Calculations on Cu₂Mo₂O₇ (P1̄, No. 2) with PET-MAD-S 1.6 (machine-learned potential) yield a volume of 12.2 A^3/atom.

With AM05, we obtain for Na3LiO4 (Cm) a volume of 13.3 A^3/atom.

With r2SCAN, we obtain for ordered Hf₀.₇₅Zr₀.₂₅CoZn (Cm, No. 8) a volume of 14.9 A^3/atom.

With r2SCAN, we obtain for Ga₂AlNAs₂ (Cm, No. 8) a volume of 18.2 A^3/atom.

With PET-MAD-S 1.6 (machine-learned potential), we obtain for Hg2Al3GaSe4 (Cm) a volume of 27.8 A^3/atom.

Calculations on Sc₄Pd₂CuIn (R3̄m, No. 166) with r2SCAN yield a volume of 18.7 A^3/atom.

With PET-OMAD-S (machine-learned potential), we obtain for Sc₅AsSe₄ (Immm, No. 71) a volume of 19.7 A^3/atom.

Calculations on Nb3V3IrAu (R3) with HSE06 yield a volume of 15.5 A^3/atom.

Calculations on CaPt₃Ga₂ (P6/mmm, No. 191) with HSE06 yield a volume of 17.8 A^3/atom.

With r2SCAN+SOC, we obtain for MgWRh₂ (P4/mmm, No. 123) a volume of 14.8 A^3/atom.

With HSE06, we obtain for Ti₅Re₂Mo (Pmm2, No. 25) a volume of 15.9 A^3/atom.

Calculations on CsBH₄ (F4̄3m, No. 216) with r2SCAN yield a volume of 16.5 A^3/atom.

With PBEsol, we obtain for In₂Al₃O₈ (C2/m, No. 12) a volume of 10.6 A^3/atom.

Calculations on GaSe₂ (P1̄, No. 2) with HSE06+D3 yield a volume of 26.9 A^3/atom.

Calculations on HfZrTi2C2N2 (C2/m) with PET-OMat-S (machine-learned potential) yield a volume of 11.2 A^3/atom.

With PBEsol, we obtain for tetragonal CePdAl₃ a volume of 19.2 A^3/atom.

Calculations on Zr₃Fe (Cmcm, No. 63) with SevenNet-0 (machine-learned potential) yield a volume of 20.0 A^3/atom. Measurements on it find a volume of 20.09 Å³/atom (diffraction).

With PBEsol, we obtain for Ta₄VGe₃ (I4/mcm, No. 140) a volume of 15.6 A^3/atom.

Calculations on B3AlNP3 (Amm2) with MACE-MPA-0 (machine-learned potential) yield a volume of 11.9 A^3/atom.

With r2SCAN, we obtain for ordered Zn₀.₅Cd₀.₅O (Cm, No. 8) a volume of 13.8 A^3/atom.

With PBEsol, we obtain for MgIrZn₂ (I4/mmm, No. 139) a volume of 14.2 A^3/atom.

With PBEsol, we obtain for Ru4FeGa5 (P4/mmm) a volume of 13.1 A^3/atom.

Calculations on ordered In₂Si₀.₂₅Ge₀.₇₅O (C2, No. 5) with r2SCAN yield a volume of 21.6 A^3/atom.

With PBEsol, we obtain for Sb4As2SeS2 (C2/m) a volume of 25.7 A^3/atom.

Calculations on CdSnZnO₃ (P2₁/m, No. 11) with r2SCAN+D3(BJ) yield a volume of 13.6 A^3/atom.

With r2SCAN, we obtain for FeIr₂ (C2/m, No. 12) (remark: not the ground state; doubtful) a volume of 13.7 A^3/atom.

Calculations on ordered Ba₀.₅Sr₀.₅LaNSe (Pc, No. 7) with r2SCAN yield a volume of 28.8 A^3/atom.

Calculations on ordered Cd₀.₈Zn₀.₂S₀.₂Te₀.₈ (C2, No. 5) with Stillinger-Weber (force field) yield a volume of 30.9 A^3/atom.

With HSE06, we obtain for RbSrCl₂Br (P4/mbm, No. 127) a volume of 36.1 A^3/atom.

Calculations on InGaSSe (Pmn21) with PET-MAD-S 1.6+D3(BJ) (machine-learned potential) yield a volume of 23.8 A^3/atom.

Calculations on Al4Se5S (Cm) with rVV10 yield a volume of 23.1 A^3/atom.

With Stillinger-Weber (force field), we obtain for ZnCd4Se2S3 (C2) a volume of 24.9 A^3/atom.